Calculated properties

| Formula | Symmetry | Case | lab value | Theory | Result |
|---|---|---|---|---|---|
| ZrTi<sub>2</sub>B<sub>2</sub>O | Cmmm | - | - | PBE | volume 11.1 Å³/atom |
| Hf<sub>2</sub>TaBe<sub>3</sub> | P6<sub>3</sub>/mmc | - | - | r2SCAN | volume 14.6 Å³/atom |
| Li<sub>5</sub>DyS<sub>4</sub> | R-3m | compare: mixture | - | RPBE against the same mixture | energy in RPBE above the mixture of its competing phases 29 meV per atom |
| K2Mn2OS2 | I4/mmm | - | - | r2SCAN+rVV10 | largest altermagnetic splitting 1.17 eV; mean altermagnetic splitting 0.508 eV; lead of the best altermagnetic order over the best other 0.0 meV per magnetic atom |
| Cs<sub>2</sub>MnFeH<sub>6</sub> | I4/mmm | - | - | r2SCAN | largest atomic moment 3.79 μB; magnetisation 0.00 T |
| Cs2YbZnF6 | Fm-3m | - | - | r2SCAN+rVV10 | density 6.16 g/cm³; energy above competing phases 50 meV/atom; cohesive energy 4.31 eV/atom |
| CaMg<sub>3</sub>CdTe<sub>5</sub> | R3m | - | - | r2SCAN | energy of formation -1.06 eV/atom |
| TlSrIO<sub>6</sub> | P-6c2 | - | - | r2SCAN | volume 15.5 Å³/atom |
| NaSr2LaSe4 | Cmmm | - | - | r2SCAN | density 4.52 g/cm³; energy above competing phases 3 meV/atom; cohesive energy 4.54 eV/atom |
| K2MoO4 | C2/m | - | - | r2SCAN | bulk modulus 33 GPa |
| EuTiO3 | Pm-3m | - | volume 11.91 Å³/atom (diffraction) | r2SCAN | volume 11.9 Å³/atom |
| SrAuOBr | R3m | - | - | PBE | theoretical band gap 2.55 eV |
| BeIn<sub>2</sub>At<sub>4</sub> | P2<sub>1</sub> | - | - | r2SCAN+rVV10 | density 6.60 g/cm³; energy above competing phases 18 meV/atom |
| Cr4ZnSiB4 | Cmmm | - | - | r2SCAN | energy of formation -0.25 eV/atom |
| Re<sub>2</sub>Si | I4/mmm | - | - | PBE | volume 13.7 Å³/atom |
| Gd6O7Se2 | P-3m1 | - | - | PBE | net moment 0.00 μB/atom |